Simulation summary

1. TiFeCo2 in Fm-3m: EAM (force field) volume per atom 12.6 Å^3/atom
2. L21 VCo2Sn: PW91 volume per atom 13.6 Å^3/atom; vs lab value: volume 13.37 Å³/atom (diffraction)
3. RuIrGaAl in P4mm: PET-OMat-S (machine-learned potential) volume per atom 13.8 Å^3/atom
4. GeSiO4 in C2221: GGA-PBEsol volume per atom 14.6 Å^3/atom
5. CoNi6 in C2/m: PET-OMat-S (machine-learned potential) volume per atom 10.8 Å^3/atom
6. In2SbP in P-4m2: MACE-MPA-0+D3(BJ) (machine-learned potential) volume per atom 30.1 Å^3/atom
7. TiIrO4 in I-4m2: SevenNet-0 (machine-learned potential) volume per atom 12.2 Å^3/atom
8. PbZrS3 in Pnma: PET-OMAD-S+D3(BJ) (machine-learned potential) volume per atom 21.4 Å^3/atom; vs lab value: volume 23.63 Å³/atom (diffraction)
9. Cd3SSeTe in Imm2: PET-OMAD-S (machine-learned potential) volume per atom 28.8 Å^3/atom
10. HfZrN2 in P-6m2: GGA-PBE volume per atom 11.9 Å^3/atom
11. Li2AlGaI8 in I-42m: PBE+D3(BJ) volume per atom 33.8 Å^3/atom
12. fcc Co: optB88-vdW volume per atom 10.8 Å^3/atom; vs lab value: volume 11.13 Å³/atom (291 K, diffraction)
13. HfVO4 in Pmc21: MACE-MPA-0 (machine-learned potential) volume per atom 18.9 Å^3/atom
14. HfZrS2Se2 in P2/m: PET-MAD-S 1.6+D3(BJ) (machine-learned potential) volume per atom 24.2 Å^3/atom
15. Hf3ZrC2Si2 in Pm: GGA-PBEsol volume per atom 14.0 Å^3/atom
16. Cs2SnPbCl3Br3 in Pm: GGA-PBE volume per atom 38.5 Å^3/atom
17. Ag4Al3GaO8 in R-3m: GGA-PBEsol volume per atom 11.2 Å^3/atom
18. CaY2Se4 in P2/m: r²SCAN volume per atom 28.4 Å^3/atom
19. SnSi2O6 in C2: SevenNet-l3i5 (machine-learned potential) volume per atom 14.8 Å^3/atom
20. Ga2Al3As4Sb in R3m: GGA-PBEsol volume per atom 24.0 Å^3/atom
21. AlGaSb2 in P-4m2: DFT-LDA volume per atom 28.5 Å^3/atom
22. PtRh2Co3 in P1: r²SCAN volume per atom 12.8 Å^3/atom
23. In2TeSe in Cm: r2SCAN+D3(BJ) volume per atom 33.0 Å^3/atom
24. CdO in Fm-3m: GGA-PBEsol volume per atom 12.9 Å^3/atom; vs lab value: volume 12.94 Å³/atom (diffraction)
25. Ga3PAs2 in Imm2: GGA-PBEsol volume per atom 21.8 Å^3/atom
26. NbMoV8Si6 in I-42m: r²SCAN volume per atom 13.4 Å^3/atom
27. Na2Li4InSb in R-3m: GGA-PBEsol volume per atom 20.2 Å^3/atom
28. SnSi3Ge4 in P-43m: PW91 volume per atom 23.8 Å^3/atom
29. epsilon-Ti2N: GGA-PBEsol volume per atom 12.1 Å^3/atom; vs lab value: volume 12.37 Å³/atom (diffraction)
30. HfTaSe4 in P2/m: r2SCAN+D3(BJ)-ATM volume per atom 23.7 Å^3/atom
31. Ta2AsP in Imm2: GGA-PBEsol volume per atom 16.3 Å^3/atom
32. L12 Fe3Pt in Pm-3m: PET-OMat-S (machine-learned potential) volume per atom 13.1 Å^3/atom; vs lab value: volume 14.49 Å³/atom (diffraction)